DFT results

Compound & Symmetry & System & observed & Functional & Calculated band gap [eV] \\
\hline
Li4ZnN2 & R-3m & - & - & r2SCAN50 & 4.6 \\
VAu & P4/nmm & at 16 GPa & - & HSE12s & 0.0 \\
Pd2Rb3CsTe4 & C2, No. 5 & - & - & HSE06 & 1.2 \\
ZrHf2CN2 & P3m1, No. 156 & uniaxial strain ε = -1.5% along [11-20] & - & HSE06 & 0.0 \\
InNi3 & Pm-3m, No. 221 & +2% strain along [110], no Poisson relaxation & unstrained InNi3 (P63/mmc): band gap = 0 eV (a metal, no gap) & LDA & 0.0 \\
cubic indium monophosphide & F-43m, No. 216 & uniaxial strain ε = +0.8% along [110] & unstrained InP (cubic (-43m), F-43m): band gap = 1.35 eV & r2SCAN0 & 2.2 \\
Fe3WSi2 & P4/mmm, No. 123 & uniaxial strain ε = +0.75% along [100] & - & revTPSS & 0.0 \\
Pb3Ge5 & R3m, No. 160 & - & - & rSCAN & 0.0 \\
InCo2Ge2 & P-3m1, No. 164 & - & - & HSE12s+SOC & 0.0 \\
B4N2AsP & Pm, No. 6 & - & - & LDA & 0.0 \\
monoclinic lanthanum orthoniobate & - & - & band gap = 4.35 eV (monoclinic fergusonite, powder, UV-vis diffuse reflectance) & PBEsol & 3.6 \\
Ga3P2As & C222, No. 21 & using the In3P2As cell parameters & - & TASK & 0.6 \\